Simulation summary

We ran GGA-PBEsol on YBiSc8Ga2N12 [C2/m] and found that its density of states within about 0.4 eV of the Fermi level is 0.142 states/eV per atom.

When orthorhombic Nb<sub>2</sub>Mo<sub>2</sub>Ge<sub>3</sub>Si<sub>5</sub> [Amm2] is calculated with LDA (VWN), the density of states within about 0.4 eV of the Fermi level is 0.303 states/eV per atom.

We ran GGA-PBEsol on monoclinic Mn<sub>3</sub>Co<sub>2</sub>Ni<sub>7</sub> [P2/m] ((001) biaxial strain, ε = +1.6%) and found that its density of states within about 0.4 eV of the Fermi level is 1.317 states/eV per atom, its spin polarisation near the Fermi level is 15.44 %, its largest spin moment on one atom is 2.807 μB, its energy relative to the unstrained cell is 7.188 meV/atom and its mean in-plane stress, positive in tension is 6.316 GPa.

When Ag6MgO4 [P63mc] is calculated with GGA-PBE (remark: doubtful), the density of states within about 0.4 eV of the Fermi level is 0.188 states/eV per atom.

We ran r²SCAN on hexagonal Rh<sub>5</sub>B<sub>4</sub> [P6<sub>3</sub>/mmc] (under an applied pressure of 10 GPa) (remark: doubtful) and found that its density of states within about 0.4 eV of the Fermi level is 0.300 states/eV per atom.

When trigonal As<sub>2</sub>ScB<sub>3</sub>N<sub>6</sub> [P3m1] (under an applied pressure of 8 GPa) is calculated with PBE+D3(BJ), the density of states within about 0.4 eV of the Fermi level is 0.255 states/eV per atom.

When trigonal ordered ZrSe<sub>0.5</sub>Te<sub>1.5</sub> [P-3m1] (20% unlike-species pairs, P-3m1 ordering) is calculated with LDA, the density of states within about 0.4 eV of the Fermi level is 0.481 states/eV per atom.

When Sc3HfIr8 [R3m] is calculated with LDA, the density of states within about 0.4 eV of the Fermi level is 0.764 states/eV per atom.

When Mo3ReS8 [Pmm2, #25] is calculated with PBE+D3(BJ), the density of states within about 0.4 eV of the Fermi level is 0.240 states/eV per atom.

We ran GGA-PBE on tetragonal Ni<sub>9</sub>Al<sub>3</sub>C [P4/mmm] ((001) biaxial strain, ε = +2.4%) (remark: doubtful: the average over energy may be far from the value at the Fermi level itself, and can even change the other way) and found that its density of states within about 0.4 eV of the Fermi level is 0.647 states/eV per atom.

When LiPdGaF6 [P-31c] is calculated with SCAN, the density of states within about 0.4 eV of the Fermi level is 0.565 states/eV per atom.

We ran GGA-PBEsol on Hf2ZrNbO8 [P-4m2] (+2.4% biaxial strain in the (001) plane, other dimensions held) (remark: doubtful: the average over energy may be far from the value at the Fermi level itself, and can even change the other way) and found that its density of states within about 0.4 eV of the Fermi level is 0.252 states/eV per atom.

When orthorhombic TaMo<sub>3</sub>S<sub>8</sub> [Pmm2] (-0.8% strain applied along the [001] axis) is calculated with GGA-PBE, the density of states within about 0.4 eV of the Fermi level is 0.224 states/eV per atom.

When tetragonal ThFe<sub>4</sub>Al<sub>8</sub> [I4/mmm] is calculated with AM05, the density of states within about 0.4 eV of the Fermi level is 0.603 states/eV per atom, the spin polarisation near the Fermi level is -28.02 % and the largest spin moment on one atom is 1.373 μB. In experiments on it, the ordered moment is 1 μB (powder, for Fe, 1.5 K, neutron diffraction).

When monoclinic PtSTe [Cm] (50% unlike-species pairs, Pm ordering) is calculated with WC, the density of states within about 0.4 eV of the Fermi level is 0.273 states/eV per atom.

When trigonal ordered W<sub>0.5</sub>Mo<sub>0.5</sub>Al<sub>5</sub> [P312] (under an applied pressure of 12 GPa) is calculated with PW91, the density of states within about 0.4 eV of the Fermi level is 0.167 states/eV per atom.